Computed values

As measured, VF3 (R-3c) has a volume of 12.95 Å³/atom (diffraction). When vanadium(III) fluoride [C2/m, no. 12] is calculated with LDA, the atomic volume is 12.1 Å3/atom.
We ran PBEsol on BaCuPTe₄ [I4̄, no. 82] and found that its atomic volume is 34.8 Å3/atom.
We ran r²SCAN+SOC on ordered Sc₀.₆In₀.₄N [Immm, no. 71] and found that its atomic volume is 11.9 Å3/atom.
Experimentally, unstrained Ga2S3 (Cc) has a volume of 21.34 Å³/atom (294 K, diffraction). We ran PBEsol on gallium(III) sulfide [Cm, no. 8] (+0.8% [001] uniaxial strain) and found that its atomic volume is 23.8 Å3/atom.
When Pb2RuTaO6 [P4/mmm] is calculated with LDA (remark: doubtful), the atomic volume is 12.4 Å3/atom.
We ran PBEsol on TaV₃B₄ [Cm, no. 8] (Imm2 site ordering) and found that its atomic volume is 9.5 Å3/atom.
When RbTlZn₂As₂ [P3̄m1, no. 164] is calculated with PBEsol, the atomic volume is 26.0 Å3/atom.
We ran WC on ZrNbSi₂Sb₂ [P4mm, no. 99] and found that its atomic volume is 18.9 Å3/atom.
When TlPtBiO₆ [P312, no. 149] is calculated with PBEsol, the atomic volume is 13.2 Å3/atom.
When Ag₂GeSTe₂ [Cmc2₁, no. 36] is calculated with LAK, the atomic volume is 30.1 Å3/atom.
We ran PBEsol on Ca₂AgCuAs₂ [P6̄m2, no. 187] and found that its atomic volume is 20.6 Å3/atom.
We ran r2SCAN on BePb₃S₄ [I4̄2m, no. 121] and found that its atomic volume is 28.8 Å3/atom.
We ran r2SCAN on SnGe₁₀C₃ [Imm2, no. 44] and found that its atomic volume is 18.8 Å3/atom.
We ran r2SCAN on SnHg₂Cd₃Se₆ [C2, no. 5] and found that its atomic volume is 23.8 Å3/atom.
We ran CAM-B3LYP on KLiTlSb [R3m, no. 160] and found that its atomic volume is 33.0 Å3/atom.
When AgF₂H [R3̄m, no. 166] is calculated with WC, the atomic volume is 13.9 Å3/atom.
When ordered Mg₀.₅Hg₀.₂₅Zn₀.₂₅S [R3m, no. 160] is calculated with r2SCAN, the atomic volume is 22.6 Å3/atom.
Experimentally, unstrained SiC (R3m) has a volume of 10.36 Å³/atom (diffraction). We ran Tersoff (force field) on 27H-SiC [P3m1] (-0.5% biaxial strain in the (0001) plane) and found that its atomic volume is 9.7 Å3/atom.
When MgHfN2 [P3m1] (-0.5% biaxial strain in the (11-20) plane) is calculated with PET-MAD-S 1.6 (machine-learned potential), the atomic volume is 12.3 Å3/atom.
When Cs₂CaZn₂S₄ [C2/m, no. 12] is calculated with PBEsol, the atomic volume is 25.6 Å3/atom.
When Rh₂Sn₃Pb [Fmm2, no. 42] is calculated with HSE12, the atomic volume is 19.9 Å3/atom.
When SrPdIn [Pnma, no. 62] is calculated with SevenNet-l3i5 (machine-learned potential), the atomic volume is 25.7 Å3/atom.
We ran PET-OMAD-S (machine-learned potential) on BeSnPAs [Cc, no. 9] and found that its atomic volume is 20.7 Å3/atom.
When La₂Ni₄PdSi₃ [P4̄m2, no. 115] is calculated with r2SCAN, the atomic volume is 16.4 Å3/atom.
When FeMnPtAu₅ [Pmm2, no. 25] is calculated with PBEsol, the atomic volume is 15.8 Å3/atom.
When MgRhCuZn [Pmmm] is calculated with r2SCAN, the atomic volume is 13.7 Å3/atom.
When ordered Hf₀.₅Ti₀.₅Te₂ [P2/c, no. 13] is calculated with r²SCAN+D3(BJ), the atomic volume is 28.9 Å3/atom.
When MgSiSe₃ [C2/c, no. 15] is calculated with SevenNet-l3i5 (machine-learned potential), the atomic volume is 24.4 Å3/atom.
We ran r2SCAN on Ti3VRu2Si4 [Amm2] (+1.5% uniaxial strain along [010]) and found that its atomic volume is 14.4 Å3/atom.
We ran HSE06 on ordered Cd₀.₅Zn₀.₅Se [Pna2₁, no. 33] and found that its atomic volume is 25.9 Å3/atom.
We ran BEEF-vdW on ordered LiCdP₀.₅Sb₀.₅ [R3m, no. 160] and found that its atomic volume is 22.7 Å3/atom.
As measured, unstrained SnSe (Fm-3m) has a volume of 27.27 Å³/atom (diffraction). We ran rVV10 on beta-SnSe [Cmcm] (+3% biaxial strain in the (001) plane) and found that its atomic volume is 29.4 Å3/atom.